Computed values

BiF6In (space group R-3)
functional: DFT (LDA)
calculated smallest direct gap: 4.414 eV

O4Sn2Ti (space group P4_2/mbc), uniaxial strain ε = -1.5% along [110]
functional: DFT-PBEsol
mean electron effective mass: 1.28 electron masses

C2H9N11O8 (space group C2/c)
functional: DFT (LDA)
hole mass (harmonic mean over directions): 5.625 m_e

BiNbO6Sr2 (space group C2/m)
functional: MACE-MPA-0 (machine-learned potential)
shear modulus (Hill average): 43.87 GPa
Young's modulus (Hill average): 117.6 GPa
Poisson's ratio (Hill average): 0.340
longitudinal speed of sound in a polycrystal: 5.408 km/s
transverse speed of sound in a polycrystal: 2.661 km/s
elastic Debye temperature: 357.8 K

F6InTl (space group R-3), in the unit cell of BiInF6
functional: DFT (LDA)
shear modulus (Hill average): 18.95 GPa
Young's modulus (Hill average): 50.14 GPa
elastic constant C11: 62.58 GPa
elastic constant C12: 32.45 GPa
elastic constant C13: 40.22 GPa

Al3CuNiPt3 (space group I4mm), +2% equibiaxial strain in (100), other strain components zero
functional: DFT-PBEsol
density of states within about 0.4 eV of the Fermi level: 0.476 states/eV per atom
energy relative to the unstrained cell: 10.91 meV/atom
mean in-plane stress, positive in tension: 6.748 GPa

BaMg2O3 (space group Immm)
functional: MACE-MPA-0 (machine-learned potential)
formation energy: -2.72 eV per atom

C16H12N8Se2 (space group P-1), pressure: 1.5 GPa
functional: mBJ
calculated band gap: 2.39 eV

AsSb2SeY4 (space group Cmmm)
functional: DFT (r2SCAN)
density of states within about 0.4 eV of the Fermi level: 0.261 states/eV per atom
energy relative to the P2/m order: 14.35 meV/atom

Nb12Ta2Ti (space group I4/m), uniaxial strain ε = -2.25% along [001]
functional: HSEsol
density of states within about 0.4 eV of the Fermi level: 1.191 states/eV per atom

Cu2O4Sn (space group C2/m)
functional: DFT-PBEsol
volume: 11.8 Å³ per atom

Co12Cu3Pd (space group P-6m2)
functional: DFT-PBEsol
formation energy: 0.06 eV per atom

Mn2Fe3Co2Ni3 (space group P4/mmm)
functional: DFT (r2SCAN)
remark: doubtful: it includes the strain energy of another functional's geometry
formation energy: 0.08 eV per atom

CrF6Pt (space group P-1), in the unit cell of CuPtF6
functional: DFT (r2SCAN)
transverse speed of sound in a polycrystal: 2.169 km/s
elastic Debye temperature: 312.6 K

CCr2Mo (space group Cmcm)
functional: DFT (r2SCAN)
volume: 10.5 Å³ per atom

LiNa2S4Sb (space group I-4), in the unit cell of Na2LiSbSe4
functional: DFT-PBEsol
hole mass (harmonic mean over directions): 1.423 m_e

HT-TiPtGe (space group Pnma), -1.5% biaxial strain in the (001) plane
functional: DFT (r2SCAN)
volume: 15.3 Å³ per atom

tetragonal O3W (space group P4/ncc)
functional: DFT (r2SCAN)
volume: 13.6 Å³ per atom
experiment: volume = 13.74 Å³/atom (diffraction)

AgH6RbSi (space group P312)
functional: DFT (LDA)
remark: without LO-TO splitting
highest zone-center phonon frequency: 1670 cm⁻¹

AsNOTh2 (space group P3m1)
functional: hybrid DFT (HSE06)
calculated band gap: 1.49 eV

Fe2Te3Tl (space group Cmcm), two-up, two-down spin sequence
functional: AM05
calculated band gap: 0.00 eV

C2N2Nb3W (space group P3m1)
functional: DFT-PBEsol
volume: 10.5 Å³ per atom

Ag3Au2CoSn8 (space group Pm)
functional: DFT (LDA)
density of states within about 0.4 eV of the Fermi level: 0.458 states/eV per atom

Te4Ti3 (space group C2/m), pressure: 4.5 GPa
functional: DFT-PBEsol
volume: 21.7 Å³ per atom

NbO6Pb2Ta (space group P4/mmm)
functional: DFT (r2SCAN)
lattice constant a: 4.057 Å
lattice constant c: 8.129 Å
density: 9.734 g/cm³
mean distance to the nearest neighbour: 2.180 Å
shortest distance from O to its first shell of neighbours: 2.001 Å
longest distance from O to its first shell of neighbours: 2.063 Å

HfN8Si5 (space group F-43m)
functional: GFN1-xTB (tight binding)
volume: 9.7 Å³ per atom

CrRuSb2 (space group Pmc2_1)
functional: DFT-PBEsol
density: 8.953 g/cm³
mean distance to the nearest neighbour: 2.603 Å
lattice constant a: 3.869 Å
lattice constant b: 6.447 Å
lattice constant c: 5.898 Å
mean distance from the Sb site to its 8 nearest neighbours: 2.819 Å

AgNi6Rh (space group P4/mmm)
functional: PET-OMat-S (machine-learned potential)
elastic constant C44: 106.7 GPa
Poisson's ratio (Hill average): 0.312
longitudinal speed of sound in a polycrystal: 5.457 km/s
transverse speed of sound in a polycrystal: 2.851 km/s
elastic Debye temperature: 413.7 K

Pd6Se (space group R-3m), +2% uniaxial strain along [1-100]
functional: AM05
remark: doubtful: the average over energy may be far from the value at the Fermi level itself, and can even change the other way
density of states within about 0.2 eV of the Fermi level: 0.836 states/eV per atom

CuFeGe (space group Cmcm)
functional: DFT (r2SCAN)
volume: 12.8 Å³ per atom

CaCl6Ti (space group R-3m)
functional: DFT (r2SCAN)
formation energy: -2.09 eV per atom

IrSnTe4 (space group P2/m), ordered, space group P2/m, 67% unlike pairs
functional: DFT (r2SCAN)
volume: 28.1 Å³ per atom